compound  space group  observed  functional  result
Nb2FeB2  P4/mbm, tetragonal  -  r2SCAN meta-GGA  largest atomic moment 2.34 μB; magnetisation 0.00 T; size of the spin polarisation at Fermi level 0.00 %; lead of parallel spins over the best other order -50 meV per magnetic atom
In26CN27  F-43m, cubic  -  r2SCANh  net moment 0.00 μB per atom
Sr3Ga2O6  I4/mmm, tetragonal  -  a search for surface states (r2SCAN)  calculated semilocal surface band gap 1.79 eV
AgF2  Pbcn, orthorhombic  AgF2 (alpha-AgF2, Pbca): band gap = 2.2 eV (ceramic, spectroscopic ellipsometry)  HSE06 hybrid DFT  calculated band gap 2.61 eV